Calculations on Sc₄Pt in I4/m, tetragonal with r²SCAN yield a states at the Fermi level of 0.53 per eV per atom.
Calculations on SrSeO3 in P1 with r²SCAN yield an energy above hull of 35 meV/atom, a cohesive energy of 4.59 eV/atom and a density of 3.53 g/cm³.
Calculations on Ba₅Sb in C2/m, monoclinic with r²SCAN yield a states at the Fermi level per eV per atom of its element (Ba 5d) of 0.81, a states at the Fermi level per eV per atom of its element (Sb 5s) of 0.016 and a states at the Fermi level per eV per atom of its element (Sb 5p) of 0.18.
Calculations on LiCrMo₂O₈ in P1̄, triclinic with r²SCAN+U yield a largest spin moment within a sphere of 2.38 μB. As measured, LiCrMo2O8 (P-1) has an ordered moment of 2.3 μB (for Cr, low-temperature neutron diffraction).
With r²SCAN, we obtain for NiTa₄S₈ in P6₃/mmc, hexagonal a bulk modulus of 84 GPa.
Calculations on CaMn₃P₂ in C2/m, monoclinic with r²SCAN yield a log moment slope with log volume of 0.74 and a hydrostatic bulk modulus of 46.3 GPa.
Calculations on Sc₂TiNi₂ in Immm, orthorhombic with r²SCAN yield a field gradient Vzz (Sc) of -1.71 ×10²¹ V/m², a field gradient's asymmetry (Sc) of 0.24, a quadrupole coupling size (Sc) of 9.08 MHz, a highest NQR line (Sc) of 1.94 MHz, a field gradient Vzz (Ti) of 7.39 ×10²¹ V/m² and a field gradient's asymmetry (Ti) of 0.54.
With r²SCAN, we obtain for Li₃Au in Fm3̄m, cubic an interband ε2 (3 eV) of 0.88 and an interband ε2 (5 eV) of 3.7.
Calculations on RaNiOsO₆ in P312, trigonal with r²SCAN+U shifted to the HSE06 gap yield a refractive index at 589 nm (across c) of 2.73 and a refractive index at 589 nm (along c) of 2.70.
With r²SCAN+rVV10, we obtain for Tl₂PtAs₂S₆ in P3̄, trigonal an energy above hull of 11 meV/atom, a cohesive energy of 3.57 eV/atom, a density of 6.10 g/cm³ and a formation energy with spin-orbit coupling of -0.321 eV/atom.
With r²SCAN+rVV10, we obtain for Rb₃AuPo in P6₃/m, hexagonal a volume of 43.1 Å³ per atom.
Calculations on Y2Hf4Al3N3 in C2/c with r²SCAN yield a mean Bader basin volume (Y) of 15.6 Å³, a mean Bader basin volume (Hf) of 14.8 Å³, a mean Bader basin volume (Al) of 23.9 Å³ and a mean Bader basin volume (N) of 12.8 Å³.
With r²SCAN, we obtain for U2NpZrN4 in P2/m a plasma frequency of 2.11 eV, a rms Fermi velocity of 2.07 ×10⁵ m/s, a resistivity times mean free path of 24.7 ×10⁻¹⁶ Ω m², a lowest plasma frequency of 1.68 eV, a highest plasma frequency of 2.50 eV and a resistivity times mean free path along best axis of 18.2 ×10⁻¹⁶ Ω m².
Calculations on Rb₂B₄O₅(OH)₄·H₂O in P1̄, triclinic with r²SCAN+SOC yield a valence spin splitting of 0.00 meV, a valence spin splitting coefficient α of 0.00 eV Å, a conduction spin splitting of 0.00 meV and a conduction spin splitting coefficient α of 0.00 eV Å.
With r²SCAN+U, we obtain for MnBO3 in R-3 an elastic constant (C11) of 357 GPa, an elastic constant (C12) of 122 GPa, an elastic constant (C13) of 92.4 GPa, an elastic constant (C33) of 201 GPa, an elastic constant (C44) of 59.6 GPa and an elastic constant (C14) of 18.0 GPa.
Calculations on YMnO₄ in I4₁/amd, tetragonal with r²SCAN+U yield a bulk modulus of 136 GPa.
With r²SCAN, we obtain for Ca₃Cu₇Zn₂ in R3̄m, rhombohedral a volume of 16.3 Å³ per atom.
Calculations on GdSiTe3 in R-3 with HSE06 yield a calculated band gap of 1.52 eV.
With r²SCAN, we obtain for Cu2Al in P-3m1 a formation energy of -0.21 eV per atom. In experiments on Cu2Al (phase not stated), the formation enthalpy is -16.5 kcal/mol (298 K).
Calculations on RbCON4H in P-1 with r²SCAN yield a shear modulus of 7.7 GPa, a Young's modulus of 20.3 GPa, a Poisson ratio of 0.32, a density of 2.53 g/cm³, a hydrostatic bulk modulus of 12.6 GPa and a universal anisotropy index of 9.5.
With r²SCAN, we obtain for Mg3CrHf2N6 in C2/m a density of 7.40 g/cm³.
Calculations on Zr₆IrBi₂ in P6̄2m, hexagonal with r²SCAN yield an absorption of a small sphere in water (400 to 700 nm) of 15 μm²/μm³ and an absorption of a small sphere in water (700 to 1350 nm) of 4.5 μm²/μm³.
Calculations on Ca4AgSnN2 in Amm2 with r²SCAN yield an elastic constant (C44) of 27.0 GPa, an elastic constant (C55) of 23.3 GPa and an elastic constant (C66) of 28.7 GPa.
With r²SCAN+rVV10 shifted to the HSE06 gap, we obtain for C₁₄H₃₂N₂O₈P₂ in P1̄, triclinic an onset of direct absorption at 1 per μm of 5.76 eV, a calculated onset above band gap of 0.09 eV, an onset of direct absorption at 10 per μm of 5.84 eV, a direct absorption at 589 nm of 0.00 per μm and an efficiency of an ideal solar cell 0.5 μm thick by direct absorption of 0.0 %.